Calculated properties

- NbAg4 [I4/m], (001) in-plane biaxial strain of -1%: WC density of states within about 0.2 eV of the Fermi level 0.953 states/eV per atom
- Rh3Sn [I4/mmm], (100) in-plane biaxial strain of -2%: DFT-PBEsol density of states within about 0.2 eV of the Fermi level 1.301 states/eV per atom, mean Fermi velocity 2.041 10⁵ m/s, energy relative to the unstrained cell 12.64 meV/atom, mean in-plane stress, positive in tension -7.022 GPa
- CaFe2Al3 [P4/mmm], under +2.25% shear between [110] and [001]: r²SCAN+SOC density of states within about 0.2 eV of the Fermi level 0.510 states/eV per atom, largest spin moment on one atom 2.390 μB, largest orbital moment on one atom, in size 0.063 μB
- TiV5C3 [R3]: DFT (LDA) density of states within about 0.2 eV of the Fermi level 0.816 states/eV per atom
- L10 CoPt, -2% uniaxial strain parallel to [001]: DFT-PBEsol density of states within about 0.2 eV of the Fermi level 1.138 states/eV per atom, mean Fermi velocity 3.858 10⁵ m/s, spin polarisation near the Fermi level -61.55 %, largest spin moment on one atom 1.860 μB, energy relative to the unstrained cell 4.026 meV/atom, uniaxial stress, positive in tension -4.626 GPa; vs lab value: CoPt (P4/mmm): ordered moment 1.7 μB (for Co, on a powder)
- CuAg3In2 [P2/m]: DFT (LDA) density of states within about 0.2 eV of the Fermi level 0.287 states/eV per atom
- Zr2CS MAX phase [P6_3/mmc], (10-10) in-plane biaxial strain of -3%: DFT-r2SCAN density of states within about 0.2 eV of the Fermi level 0.177 states/eV per atom, energy relative to the unstrained cell 32.79 meV/atom, mean in-plane stress, positive in tension -11.62 GPa
- ordered Ge0.75Sn0.25 [R3m]: DFT-PBEsol density of states within about 0.2 eV of the Fermi level 0.070 states/eV per atom
- GaSb3STe5 [R3m]: DFT-HSE06 density of states within about 0.2 eV of the Fermi level 0.067 states/eV per atom
- NiSi2 [Fm-3m]: DFT (LDA) density of states within about 0.2 eV of the Fermi level 0.296 states/eV per atom, mean Fermi velocity 6.779 10⁵ m/s, Drude plasma energy (mean over directions) 5.645 eV, resistivity times mean free path, ρλ (mean over directions) 12.47 10⁻¹⁶ Ω m²; vs lab value: plasma energy 4.6 eV (Drude fit to optical constants)
- Sr2TiRuO6 [I4/m], at 20 GPa: DFT-PBEsol density of states within about 0.2 eV of the Fermi level 0.348 states/eV per atom, spin polarisation near the Fermi level -18.07 %, largest spin moment on one atom 0.959 μB
- NiCu2Sn2 [P-6m2], in the PdCu2Sn2 lattice: DFT-HSE06 density of states within about 0.2 eV of the Fermi level 0.245 states/eV per atom